First-principles data

compound	symmetry	system	method	remark	result	expt.
monoclinic KScTeS	C2/m, no. 12	-	DFT (r2SCAN)	doubtful: the cells may differ in a second way, such as a distortion that only some of them made, so their differences needn't come from the stated change	bulk modulus B$_{0}$ 34 GPa	-
(100) orthorhombic In$_{3}$Al$_{2}$PAs$_{4}$ surface	Imm2, no. 44	film thickness 6.2 Å	DFT (r2SCAN)	-	CBM depth below vacuum 4.69 eV	-
tetragonal YRuSi (yttrium ruthenium silicide)	P4/nmm, no. 129	neutral native Ru interstitial (Ru$_{\mathrm{i}}$), 24-atom supercell, elemental reference states	r2SCAN+rVV10	doubtful: it includes the strain energy of another functional's geometry	formation energy 1.39 eV	-
monoclinic Mo$_{2}$Mn$_{2}$VCo intermetallic	C2/m, no. 12	-	hybrid DFT (HSE06)	-	elastic Debye temperature θ$_{D}$ 484.1 K	-
GaN	P42/mnm	In substituting for Ga, 1 in 16	hybrid DFT (HSE06)	-	computed widest DOS gap near the Fermi level E$_{F}$ 2.947 eV; computed energy of the lowest unoccupied state relative to the highest occupied state 2.947 eV	GaN (phase not stated): band gap = 3.5 eV (2 K, unstrained, undoped, free-exciton photoluminescence)
CoV	P63/mmc	(10-10) surface, 4.1 Å film	CHGNet 0.3.0 (machine-learned potential)	-	surface formation energy 2.07 J/m²	-
Bi2Se2Te	Immm	-	DFT (PBEsol)	-	computed E$_{g}$ (direct) 0.255 eV	Bi2Se2Te (alloy, R-3m): band gap = 0.25 eV (ARPES at 10-80 K)
tetragonal MnFeAl$_{2}$ intermetallic	I$\bar{4}$m2, no. 119	(100) surface, film thickness 7.2 Å	DFT-LDA	-	work function φ 4.69 eV	-
TiPdNi2Ge2	P4mm	Ga substituting for Ge (next to 4 Ni, 4 Pd and 1 Ti), 1 in 8	DFT (r2SCAN)	-	cell length a 3.658 angstrom; lattice parameter c 6.227 angstrom; doped-site bond distance d$_{avg}$, averaged over the 9 nearest neighbours 2.527 angstrom; relative change in mean atomic volume 0.024 %	-
Ga6N2P3As	P3m1	neutral P vacancy (site 1 of 3), 36-atom cell, from the pure elements	PBEsol+D3(BJ)	doubtful: it includes the strain energy of another functional's geometry	formation energy 3.01 eV	-
scheelite-type yttrium orthovanadate	-	neutral vacancy on the Y sublattice (v$_{\mathrm{Y}}$), 24-atom host supercell	LMBJ	-	cell spin magnetic moment 3 μB; largest on-site spin moment 0.651 μB	-
triclinic Pd$_{5}$Au$_{4}$Ag$_{2}$ intermetallic	P$\bar{1}$, no. 2	(100) surface, film thickness 4.8 Å	hybrid DFT (HSE06)	doubtful: it includes the strain energy of another functional's geometry	surface formation energy 1.46 J/m²	-
hexagonal Sr$_{3}$FeN$_{3}$ (strontium iron nitride)	P6$_{3}$/m, no. 176	neutral interstitial Li atom (Li$_{\mathrm{i}}$), 28-atom host supercell	DFT (r2SCAN)	-	largest displacement of a host atom 0.518 angstrom	-
hexagonal ScAgZn$_{4}$ intermetallic	P6$_{3}$mc, no. 186	-	DFT (r2SCAN)	-	computed bandgap energy 0.00 eV	-
Mo$_{2}$C (dimolybdenum carbide)	-	(11-20) film, thickness ≈ 10 Å, W substituted for the outermost Mo	DFT (r2SCAN)	-	computed bandgap energy 0.00 eV	-
WSTe	Pmma	sheet, 3 layers	TASK	-	VBM depth below vacuum 4.77 eV	-
monoclinic RuCuAl$_{6}$ intermetallic	P2/m, no. 10	neutral vacancy on the Ru sublattice (V$_{\mathrm{Ru}}$), 32-atom host supercell	N12	-	electronic DOS in a window of about ±0.4 eV centered on the Fermi energy 0.420 states/eV per atom	-
CuCrS2	R3m	(11-20) surface, 3.5 Å film	AM05	-	largest on-site spin moment 3.011 μB	-
trigonal Hf$_{2}$CrB$_{6}$ (hafnium chromium boride)	P$\bar{3}$1m, no. 162	Ti substitutional on Hf (Ti$_{\mathrm{Hf}}$), 1 in every 6 substituted	DFT (r2SCAN)	-	substitutional energy -0.15 eV	-
tetragonal ZrCd intermetallic	P4/nmm, no. 129	-	DFT (r2SCAN)	-	formation energy -0.14 eV/atom	-
(0001) hexagonal Ti$_{3}$AsSe$_{3}$ surface	P6$_{3}$/m, no. 176	film thickness 8.8 Å	r2SCAN+rVV10	-	electronic DOS in a window of about ±0.2 eV centered on the Fermi energy 1.032 states/eV per atom	-
triclinic SrCaWO$_{5}$ (strontium calcium tungsten oxide)	P1, no. 1	-	mBEEF	-	mixing enthalpy with respect to C2 Ca$_{2}$WO$_{5}$ and C2 Sr$_{2}$WO$_{5}$ 8.064 meV/atom	-
rhombohedral Ta$_{5}$W$_{2}$ intermetallic	R$\bar{3}$m, no. 166	-	PET-OMAD-S (machine-learned potential)	-	lowest optical phonon frequency at Γ (imaginary shown as negative) 87.34 cm^-1	-
tetragonal HfPd$_{4}$Au$_{4}$ intermetallic	I4/mmm, no. 139	-	PET-MAD-S 1.6 (machine-learned potential)	without LO-TO splitting	highest Γ-point phonon frequency 174 cm^-1	-